Simulation summary

r2SCAN gives hexagonal MnCuS2 (P63/mmc, No. 194) a magnetic moment of 0.94 μB per atom.
PBEsol predicts that tetragonal AgPbTeF (P4/nmm, No. 129) has an elastic stiffness coefficient c33 of 65.28 GPa, an elastic stiffness coefficient c44 of 26.48 GPa, a Poisson's ratio ν_H in the Hill approximation of 0.336, a longitudinal wave speed c_L in a polycrystal of 3.176 km s⁻¹, a polycrystalline transverse sound velocity of 1.577 km s⁻¹ and a Debye temperature derived from elastic moduli of 188.8 K.
PBEsol+U predicts that cubic UKCsBr6 (F-43m, No. 216) has a magnetic moment of 0.22 μB per atom.
SevenNet-0 (machine-learned potential) gives tetragonal Co8WNbTa2 (P-4m2, No. 115) a volume per atom of 12.6 A^3/atom.
M06-SX gives monoclinic ordered PbS0.25Se0.75 (C2/m, No. 12) a calculated direct gap E_g,dir of 0.916 eV.
LDA predicts that rhombohedral magnesium manganite (R3m, No. 160) (remark: not the ground state) has an electronic DOS in a window of about ±0.4 eV centered on the Fermi energy of 0.579 states/eV per atom, a spin polarization P close to the Fermi level of -24.11 % and a highest spin moment of any atom of 4.193 Bohr magnetons.
HSE06 predicts that Sr3ZrFe2O9 (P4/mmm) has a magnetic moment of 0.53 μB per atom.
r2SCAN predicts that trigonal CrTaTi4C4 (P3m1, No. 156) has a magnetic moment of 0.24 μB per atom.
PBEsol+DMFT gives rhombohedral Pd4Pt3 (R3, No. 146) (on the lattice of Pt3Ni4) a calculated electronic band gap of 0.00 eV.
LDA gives CSi3 (P-4m2) an electronic DOS in a window of about ±0.2 eV centered on the Fermi energy of 0.118 states/eV per atom.
LDA predicts that rhombohedral Bi3SbSeTe5 (R3m, No. 160) has a volume per atom of 31.4 A^3/atom.
PET-OMat-S (machine-learned potential) predicts that Ta7Ru (I4/mmm) has a lowest zone-centre optic mode frequency (negative when imaginary) of 103.3 cm^-1.
AM05 predicts that orthorhombic Cd5Ru6P (Immm, No. 71) (at 20 GPa) has an electronic DOS in a window of about ±0.4 eV centered on the Fermi energy of 1.064 states/eV per atom and a highest spin moment of any atom of 0.001 Bohr magnetons.
r2SCAN predicts that HfNbCGe (P-3m1) (-2.4% biaxial strain in the (11-20) plane) has a volume per atom of 14.7 A^3/atom.
MS1 predicts that AgAuGaBO4 (I-4) (remark: doubtful: it includes the strain energy of another functional's geometry) has a formation enthalpy of -1.14 eV/atom.
r2SCAN predicts that monoclinic Ge3Se4 (C2/m, No. 12) (+1.6% biaxial strain in the (010) plane) has a d_max from Se to its first coordination shell of 2.847 Å and an out-of-plane strain normal to (010) of -0.959 %.
LDA predicts that orthorhombic Ni7PdPtFe3 (Pmmm, No. 47) (+5.4% shear strain between [010] and [001]) has an electronic DOS in a window of about ±0.4 eV centered on the Fermi energy of 0.978 states/eV per atom, a spin polarization P close to the Fermi level of -59.57 % and a highest spin moment of any atom of 2.974 Bohr magnetons.
When GeSe (Pnma) at ambient pressure is measured, the volume is 22.57 Å³/atom (diffraction). LDA predicts that cubic germanium selenide (F-43m, No. 216) (at 2 GPa) has a volume per atom of 27.8 A^3/atom.
LDA predicts that Ba2ScNbO6 (Amm2) (-4.5% biaxial strain in the (010) plane) has an electron effective mass m* of 0.82 m0.
MEAM (force field) predicts that Co5Ni3 (Cmmm) has a bulk elastic modulus of 209 GPa.
Measurements on unstrained MgSe (rock salt, Fm-3m) find a refractive index of 2.44 (at 589 nm). r2SCAN predicts that zincblende magnesium selenide (+3% biaxial strain in the (001) plane) has an onset energy of strong light absorption (abs. coeff. 10/μm) of 4.425 eV, a reflectance at 589 nm of 14.27 %, an index of refraction at 589 nm of 2.214, an optical constant k at λ = 589 nm of 0.000, an index of refraction at 193 nm of 1.933 and an optical constant k at λ = 193 nm of 1.724.
PBEsol gives orthorhombic Sn2CuAg2Pd (Immm, No. 71) (on the lattice of NiAg2CuSn2) a nearest-neighbor distance averaged over all atoms of 2.672 Å and an avg. NN distance at the Pd site (12 neighbors) of 2.777 Å.
PBEsol predicts that Y2Co6Al3B (P-6m2) (-2% uniaxial strain along [0001]) (remark: doubtful) has a total energy per atom referenced to zero strain of 1.863 meV atom⁻¹.
HSE06@PBE predicts that orthorhombic HfGe2SiO8 (Cmmm, No. 65) has a calculated direct gap E_g,dir of 4.228 eV.
r2SCAN gives NbV7C8 (P3m1) a calculated electronic band gap of 0.00 eV.
PBEsol gives rhombohedral VBiF6 (R-3, No. 148) a formation enthalpy of -2.64 eV/atom.
LDA gives tetragonal rutile vanadium dioxide (spins 90° spiral) a magnetic moment of 0.00 μB per atom.
r2SCAN+rVV10 gives trigonal WMnS2Se2 (P-3m1, No. 164) a ρ of 6.583 g/cc, a nearest-neighbor distance averaged over all atoms of 2.444 Å, a lattice constant a of 3.348 Å, a lattice constant c of 11.97 Å and an avg. NN distance at the Mn site (6 neighbors) of 2.340 Å.
AM05 predicts that tetragonal ZrAg2MgSe4 (I-4, No. 82) has a harmonic mean of the directional hole effective masses of 1.055 m0.
r2SCAN predicts that monoclinic W2La2C3 (C2/m, No. 12) has an electronic DOS in a window of about ±0.2 eV centered on the Fermi energy of 0.320 states/eV per atom.
LDA (VWN) gives trigonal Al2YInN4 (P3m1, No. 156) an electron effective mass m* of 0.22 m0.
HSE06+D3(BJ) predicts that TaW3S4Se4 (Imm2) (-0.8% biaxial strain in the (010) plane) has an electronic DOS in a window of about ±0.4 eV centered on the Fermi energy of 0.207 states/eV per atom, a total energy per atom referenced to zero strain of 2.147 meV atom⁻¹ and a mean biaxial stress (tension positive) of -2.433 GPa.